Computed values

crystal  space group  case  functional  result  lab value
Cu6Sn  R-3m  (10-10) plane strained biaxially by +0.75%  SevenNet-0 (machine-learned potential)  E(ε) − E(0) -0.236 meV atom⁻¹; ⟨σ∥⟩ (tension positive) -0.210 GPa  -
Ba2ZnS3  Pnma  -  PET-OMat-S (machine-learned potential)  volume per atom 27.5 Å³ per atom  volume 26.74 Å³/atom (diffraction)
Ag2CO3  P21/m  -1.5% uniaxial strain along [100]  DFT-r2SCAN  CBM effective mass 0.72 m_0  -
bromine (Br)  Cmce  -  GW (G0W0 from HSE06)  theoretical minimum direct band gap 3.751 eV  -